compound, space group, system, functional, result, measured
HgNaSbSe4, I-4, -, HSE12s, "single-crystal elastic constant C33 19.69 GPa; single-crystal elastic constant C44 6.04 GPa; polycrystalline Poisson's ratio ν (Hill average) 0.362; aggregate compressional wave velocity VP 2.152 km s⁻¹; speed of sound (shear waves, polycrystal) 1.001 km s⁻¹; Debye temperature from elastic constants 103.9 K", -
Ga3InPSb3, Pmm2, lattice parameters set to InAl3PSb3 values, HSE06, computed band gap 0.5 eV, -
tellurium (Te), P3121, under an applied pressure of 1.5 GPa, r2SCAN, VRH shear modulus G 18.64 GPa; Young's modulus (Voigt–Reuss–Hill average) 46.31 GPa; single-crystal elastic constant C11 41.39 GPa; single-crystal elastic constant C12 11.71 GPa; single-crystal elastic constant C13 28.68 GPa, "Te (P3121) at ambient pressure: Young's modulus = 41.369 GPa, C12 = 8.45 GPa (single crystal); Te (trigonal, P3121) at ambient pressure: shear modulus = 16 GPa, C11 = 32.7 GPa (single crystal, constant electric field), C13 = 25 GPa (single crystal)"
La2SrSe2F4, I4/mmm, lattice parameters set to SrLa2S2F4 values, evGW0@PBEsol, computed min. direct gap 2.978 eV, -